[DFT-r2SCAN] rhombohedral Cd₂Ca₂SrAs₂Se₂ (R3̄m, rhombohedral): cell volume per atom = 26.1 Å^3/atom
[r²SCAN+rVV10] rhombohedral Al₂FeTe₄ (R3̄m, rhombohedral): site magnetic moment (max.) = 3.35 Bohr magnetons, saturation magnetic polarisation J_s = 0.00 T, energy gain of the FM state over the most stable alternative spin configuration = -49 meV per magnetic atom
[DFT-HSE06] BaSrBe4N4 (P4/mbm): calculated band-gap energy = 2.60 eV
[DFT-r2SCAN] orthorhombic AlInCl₄ (P2₁2₁2₁, orthorhombic): total magnetic moment per atom = 0.00 μ_B/atom
[r²SCAN+U] hexagonal IrNiBa₂O₆ (P6̄m2, hexagonal): cell volume per atom = 14.1 Å^3/atom
[r²SCAN+rVV10] HgZnGa3As3Se2 (Cm): calculated direct gap E_g^dir = 0.73 eV
[DFT-r2SCAN] tetragonal Au₆Pd₄Nb₅ (P4₂/n, tetragonal), (100)-oriented surface: surface energy σ = 1.73 J/m^2
[DFT-r2SCAN] monoclinic Ba₂B₂O₅ (P2₁/c, monoclinic): ρ = 4.35 g/cm³, energy relative to competing phases = 4 meV/atom, cohesive energy of the solid = 6.38 eV per atom
[DFT-r2SCAN] monoclinic Zr₂₅Te₄₈ (P2/m, monoclinic): total magnetic moment per atom = 0.00 μ_B/atom
[DFT-HSE06] triclinic Ga₁₈AuLa₅Ca₆O₆S₃₆ (P1, triclinic): cell volume per atom = 22.2 Å^3/atom
[r²SCAN+U] rhombohedral V₂Ni₂PbO₈ (R3̄, rhombohedral): ρ = 5.89 g/cm³, energy relative to competing phases = 37 meV/atom
[DFT-r2SCAN] trigonal Al₂NbTi₃ (P3̄m1, trigonal): formation energy per atom = -0.36 eV per atom
[the study of a defect (r²SCAN, against HSE06's band edges, with one trapped carrier's self-interaction removed)] orthorhombic Ga₃MgGeN₅ (Cmc2₁, orthorhombic), substitutional B on the Ge site: defect formation energy for a midgap Fermi level, minimized over the allowed atomic chemical potentials = 2.05 eV
[rev-vdW-DF2] rhombohedral Ta₂CTe₂ (R3̄m, rhombohedral): ρ = 10.76 g/cm³, energy relative to competing phases = 60 meV/atom, DOS at the Fermi level = 0.21 per eV per atom
[the study of a defect (r²SCAN, against HSE06's band edges)] chalcopyrite BeSiAs₂, interstitial H atom: defect formation energy for a midgap Fermi level, minimized over the allowed atomic chemical potentials = 2.17 eV
[DFT-r2SCAN] KNaTiGeO5 (P4/nmm): shear modulus = 44 GPa, Young's modulus of elasticity = 114 GPa
[DFT-r2SCAN] monoclinic AlGaHf₂ (P2₁/c, monoclinic), (021)-oriented surface: work function = 4.54 eV
[DFT-r2SCAN] monoclinic In₃CdGeN₅ (P2₁, monoclinic): shear modulus = 62 GPa, Young's modulus of elasticity = 164 GPa
[DFT-HSE06] TlSe-type InTlS₂: calculated direct gap E_g^dir = 1.40 eV, calculated band gap in the presence of spin-orbit coupling = 1.18 eV [measured: InTlS2 (layered, C2/c): smallest direct gap = 2.58 eV (10 K, absorption and reflection spectroscopy); InTlS2 (monoclinic layered, C2/c): band gap = 2.23 eV (300 K, optical measurements)]
[DFT-HSE06] AlMo3Si2ON8H3 (Cm): calculated band-gap energy = 2.32 eV
[DFT-r2SCAN] Mg2WMoN4 (Pmmn): formation energy per atom = -1.07 eV per atom
[DFT-HSE06] monoclinic CdCuLiSiSe₂S₂ (C2, monoclinic): calculated band-gap energy = 2.76 eV
[DFT-r2SCAN] monoclinic Ti₁₅GaO₃₂ (C2, monoclinic): ρ = 4.39 g/cm³, energy relative to competing phases = 37 meV/atom, cohesive energy of the solid = 6.59 eV per atom, DOS at the Fermi level = 0.21 per eV per atom
[r²SCAN+rVV10] orthorhombic Sn₇Hf₅O₂₄ (Pmmm, orthorhombic): ρ = 7.95 g/cm³, energy relative to competing phases = 27 meV/atom, cohesive energy of the solid = 6.22 eV per atom
[r²SCAN+rVV10] hexagonal Sn₃Nb₈C₆ (P6̄m2, hexagonal): cell volume per atom = 14.2 Å^3/atom
[r²SCAN+rVV10] monoclinic RuBa₃O₆ (P2₁/c, monoclinic): cell volume per atom = 16.4 Å^3/atom
[DFT-r2SCAN] tetragonal Ni₂TbSi₂ (I4/mmm, tetragonal): bulk modulus B = 147 GPa
[r²SCAN+U] TbCoO3 (Pnma): crystal elongation from the Wulff construction = 1.01, flatness of the Wulff construction = 1.02, average surface energy γ_avg of the Wulff particle = 1.82 J/m^2, sphericity of the equilibrium crystal shape = 0.92
[DFT-r2SCAN] trigonal Zr₂₆Li₁₂N₃₉ (P3̄, trigonal): cell volume per atom = 12.1 Å^3/atom
[DFT-HSE06] triclinic Ga₂Mg₃BaGe₂O₁₀Cl₂ (P1̄, triclinic): cell volume per atom = 14.0 Å^3/atom
[r²SCAN+U, at the ground state's structure] triclinic CuCa₄Sr₄Li₁₁P₄N₁₆ (P1, triclinic): estimated energy separation from the Ce³⁺ 5d state to the conduction band minimum = 0.77 eV
[DFT-HSE06] rhombohedral AuDyS₂ (R3̄m, rhombohedral) (remark: 4f levels left out): calculated direct gap E_g^dir = 3.55 eV, calculated band gap in the presence of spin-orbit coupling = 2.62 eV